Simulation summary

With DFT (r2SCAN), we obtain for Pd incorporated on the Sn sublattice (Pd(Sn)) in Ti2Sn (P63/mmc) (doped with 25% palladium) a lattice parameter a of 4.703 Å, a c-axis lattice parameter of 5.559 Å, a ⟨dNN⟩ (dopant site, 11-fold coordination) of 2.890 Å and a relative variation of the volume per atom of -2.236 %.

With DFT-PBEsol, we obtain for As incorporated on the Se sublattice (As(Se)) in a sheet of vanadium diselenide (sublattice concentration 1/24) a lattice parameter a of 3.265 Å, a vertical distance between the top and bottom atoms of 3.280 Å, a ⟨dNN⟩ (dopant site, 3-fold coordination) of 2.494 Å and a per-atom area change ΔA/A0 of -0.436 %.

Calculations on fergusonite LaNbO4 (C2/c) with DFT (r2SCAN) yield a lattice parameter a of 7.400 Å, a unit cell dimension b of 11.56 Å, a c-axis lattice parameter of 5.240 Å and a conventional unit cell angle β of 131.5 °. When it is measured, a = 5.558, b = 11.529, c = 5.201 Å (monoclinic fergusonite, 300 K, I2/a setting, powder XRD, on the paper's own axes).

Calculations on Sn incorporated on the Si sublattice (Sn(Si)) in ZrCo3Si2 (P6/mmm) (sublattice concentration 1/12) with DFT (r2SCAN) yield a lattice parameter a of 5.002 Å, a c-axis lattice parameter of 3.566 Å, a ⟨dNN⟩ (dopant site, 6-fold coordination) of 2.425 Å and a relative variation of the volume per atom of 2.429 %.

Calculations on Zn incorporated on the Hg sublattice (Zn(Hg)) in CsRbCdHgSb2 (P3m1) (sublattice concentration 1/4) with DFT (r2SCAN) yield a lattice parameter a of 4.834 Å, a c-axis lattice parameter of 11.46 Å, a ⟨dNN⟩ (dopant site, 3-fold coordination) of 2.679 Å and a relative variation of the volume per atom of -1.112 %.

With DFT (r2SCAN), we obtain for Si incorporated on the Sn sublattice (Si(Sn)) in ScPdCuSn (F-43m) (sublattice concentration 1/8) a lattice parameter a of 6.433 Å, a ⟨dNN⟩ (dopant site, 8-fold coordination) of 2.570 Å and a relative variation of the volume per atom of -1.447 %.

Calculations on SrZn2P2 (P-3m1) with DFT (r2SCAN) yield a lattice parameter a of 4.082 Å and a c-axis lattice parameter of 7.107 Å. As measured, SrZn2P2 (P-3m1) has a = 4.1 Å (powder, Guinier X-ray diffraction).

With DFT (r2SCAN), we obtain for Pd3Sn (I4/mmm) a lattice parameter a of 4.098 Å, a c-axis lattice parameter of 7.623 Å, a crystallographic density Dx of 11.36 g/cm3, an average distance from each atom to its closest neighbor of 2.798 Å and a minimum nearest-neighbour distance of 2.798 Å.

Calculations on Ti4CrCN4 (R-3m) with DFT (r2SCAN) yield a lattice parameter a of 3.005 Å and a c-axis lattice parameter of 36.38 Å.

Calculations on a substitutional Pt atom (Pt(Ag)) in silver (Fm-3m) (doped with 6.25% platinum) with DFT (r2SCAN) yield a lattice parameter a of 4.091 Å, a ⟨dNN⟩ (dopant site, 12-fold coordination) of 2.879 Å and a relative variation of the volume per atom of -1.038 %.

Calculations on P incorporated on the As sublattice (P(As)) in molybdenum monoarsenide (P3m1) (sublattice concentration 1/18) with DFT (r2SCAN) yield a lattice parameter a of 3.343 Å, a c-axis lattice parameter of 3.317 Å, a ⟨dNN⟩ (dopant site, 6-fold coordination) of 2.490 Å and a relative variation of the volume per atom of -0.591 %.

Calculations on ScPt2Si2 (P4/nmm) with DFT (r2SCAN) yield a lattice parameter a of 3.914 Å, a c-axis lattice parameter of 10.54 Å, a crystallographic density Dx of 10.11 g/cm3, an average distance from each atom to its closest neighbor of 2.497 Å and a minimum nearest-neighbour distance of 2.328 Å.

Calculations on Ag incorporated on the Zn sublattice (Ag(Zn)) (site 3 of 3) in Ca2Zn4AlGe3 (P-4m2) (sublattice concentration 1/16) with DFT (r2SCAN) yield a lattice parameter a of 4.160 Å, a c-axis lattice parameter of 10.95 Å, a ⟨dNN⟩ (dopant site, 5-fold coordination) of 2.603 Å and a relative variation of the volume per atom of 0.310 %.

With DFT-PBEsol, we obtain for Ge incorporated on the Sn sublattice (Ge(Sn)) (4-fold site) in SrMg2Sn2 (Cmme) (sublattice concentration 1/12) a lattice parameter a of 6.673 Å, a unit cell dimension b of 6.699 Å, a c-axis lattice parameter of 12.08 Å, a ⟨dNN⟩ (dopant site, 4-fold coordination) of 2.757 Å and a relative variation of the volume per atom of -1.181 %.

Calculations on Al substituting for In in BaInO3 (Pm-3m) (1 in 7) with DFT (r2SCAN) yield a lattice parameter a of 4.181 Å, a ⟨dNN⟩ (dopant site, 6-fold coordination) of 1.912 Å and a relative variation of the volume per atom of -2.638 %.

Calculations on Cd incorporated on the Mg sublattice (Cd(Mg)) in SrMgTiPt2 (I-4m2) (sublattice concentration 1/5) with DFT (r2SCAN) yield a lattice parameter a of 4.296 Å, a c-axis lattice parameter of 11.50 Å, a ⟨dNN⟩ (dopant site, 4-fold coordination) of 2.711 Å and a relative variation of the volume per atom of 0.421 %.

With DFT (r2SCAN), we obtain for P incorporated on the O sublattice (P(O)) (next to 1 Te) in gamma-tellurium dioxide (doped with 12.5% phosphorus) a lattice parameter a of 4.495 Å, a unit cell dimension b of 4.990 Å, a c-axis lattice parameter of 9.380 Å, an avg. dopant–NN distance of 2.482 Å and a relative variation of the volume per atom of 10.21 %.

With DFT (r2SCAN), we obtain for Ni incorporated on the Mn sublattice (Ni(Mn)) in CrB-type manganese monoboride (sublattice concentration 1/12) a lattice parameter a of 2.982 Å, a unit cell dimension b of 7.605 Å, a c-axis lattice parameter of 2.942 Å, a ⟨dNN⟩ (dopant site, 7-fold coordination) of 2.188 Å and a relative variation of the volume per atom of -0.006 %.

Calculations on tetragonal tungsten trioxide (P4/ncc) with DFT (r2SCAN) yield a lattice parameter a of 5.221 Å and a c-axis lattice parameter of 7.945 Å. When it is measured, a = 5.288, c = 7.863 Å (diffraction).

Calculations on As incorporated on the Ge sublattice (As(Ge)) (next to 4 Sn) in Sn5Ge7 (P3) (sublattice concentration 1/21) with DFT (r2SCAN) yield a lattice parameter a of 7.396 Å, a c-axis lattice parameter of 7.056 Å, a ⟨dNN⟩ (dopant site, 4-fold coordination) of 2.666 Å and a relative variation of the volume per atom of 0.337 %.

Calculations on Sn2As2STe4 (C2/m) with rev-vdW-DF2 yield a lattice parameter a of 7.243 Å, a unit cell dimension b of 4.177 Å, a c-axis lattice parameter of 16.77 Å, a crystallographic density Dx of 6.084 g/cm3, an average distance from each atom to its closest neighbor of 2.916 Å and an average distance between As and its 6 nearest neighbours of 2.948 Å.

With DFT (r2SCAN), we obtain for La2YLuO6 (P21/c) a lattice parameter a of 5.850 Å, a unit cell dimension b of 6.051 Å and a c-axis lattice parameter of 10.27 Å.

With DFT (r2SCAN), we obtain for Ba3Al5 (P63/mmc) a lattice parameter a of 6.019 Å and a c-axis lattice parameter of 14.94 Å.

Calculations on In substituting for Ge (site 1 of 3) in La2Ni3MnGe4 (P-4m2) (1 in 16) with DFT (r2SCAN) yield a lattice parameter a of 4.208 Å, a c-axis lattice parameter of 10.10 Å, a ⟨dNN⟩ (dopant site, 4-fold coordination) of 2.543 Å and a relative variation of the volume per atom of 1.114 %.